{"formula": "NiSn2O5", "sg": "Pm", "xc": "r2SCAN+U+rVV10", "remark": "the magnetic order is undecided", "largest atomic magnetic moment [μ_B]": 1.67, "saturation magnetization [T]": 0.05, "min(E_non-FM) − E_FM [meV per magnetic atom]": -88}
{"formula": "YP (yttrium monophosphide)", "sg": "P-6m2", "xc": "r2SCAN+rVV10", "atomic volume [Å^3/atom]": 23.4, "experiment": "YP (Fm-3m): volume = 22.57 Å³/atom (diffraction)"}
{"formula": "TaZn", "sg": "Imma", "xc": "r²SCAN", "calculated electronic band gap [eV]": 0.00}
{"formula": "Li4Rh2B", "sg": "I4/mmm", "xc": "r²SCAN", "net magnetic moment μ [μ_B/atom]": 0.00}